Calculated properties

Formula	Symmetry	Case	expt.	Theory	Calculated bandgap energy [eV]
α′-InAg3	Pm-3m, No. 221	-	-	r²SCAN	0.00
ReSnCl8	Immm, No. 71	-	-	r²SCAN+rVV10	0.13
Ca3Si2P4	P21/c, No. 14	-	-	HSE06	1.53
TaTlS3	Cmc21, No. 36	-	TaTlS3 (Pnma): optical gap = 0.78 eV (at an unstated temperature)	HSE06	1.55
Zn2SrN2	P-3m1, No. 164	-	band gap = 1.6 eV (powder)	HSEsol	1.76
CaBaCs2Cl6	Fm-3m, No. 225	-	-	DD-r²SCANH with spin-orbit coupling	8.43
In3SeBr7	P3m1, No. 156	-	-	r²SCAN+rVV10	2.54
Ta3B7	C2/m, No. 12	-	-	PBE	0.00
SrHg(CO3)2	P21/c	-	-	HSE06	4.74
MoSI	F-43m	-	-	HSEsol	1.75
U3N2Te2	I4/mmm, No. 139	-	-	PBE	0.00
LaTlBr6	F222, No. 22	-	-	r²SCAN+rVV10	2.19
Bi3O4Cl	C2/c	-	optical gap = 2.79 eV (at an unstated temperature, on a powder)	HSE06	3.52
Mo3Se2I2	R3, No. 146	-	-	HSE06	2.03
Bi2KO3I	P6mm, No. 183	-	-	G0W0 with spin-orbit coupling	4.52
ZnLi2B2O5	P21/c, No. 14	-	-	HSE06	6.31
TiAsTe	Immm	-	-	HSE06	0.00
NaSbSe2	C2/c, No. 15	-	NaSbSe2 (Fm-3m): band gap = 1.3 eV (298 K, approximate)	DD-r²SCANH with spin-orbit coupling	1.18
HfCrCuS4	Imma, No. 74	-	-	r²SCAN	0.48
CsBaP	P4/nmm	-	-	r²SCAN	1.41
V2LiF5	Imm2, No. 44	-	-	r²SCAN+U	2.91
BrCl	C2/m	-	-	HSE06	1.27
HgIBr	Cmc21, No. 36	-	HgIBr (alloy, Cmc21): band gap = 2.7 eV (approximate absorption edge from UV-vis diffuse reflectance)	HSE06	3.20
(HCl)(AsCl4)(Cl2)Cl	P-1	start: r²SCAN	-	GW (G0W0 from r²SCAN)	3.52
Ba4SbI5	Immm	-	-	HSE06	1.96
NbCs3Te4	P-421c, No. 114	-	-	HSE06	2.08
Rb2Ge2O3	I213, No. 199	-	-	GW (G0W0 from HSE06)	3.75
PdMoF6	R-3	-	-	r²SCAN+U	1.63
AlGaCs2H4	Amm2, No. 38	-	-	HSE06	1.51
hexagonal YO3H3	-	-	-	r²SCAN	4.42
Fe2Se3	Cc, No. 9	-	-	r²SCAN	0.84
MoLa3N5	I4/mcm, No. 140	-	-	DD-r²SCANH with spin-orbit coupling	1.57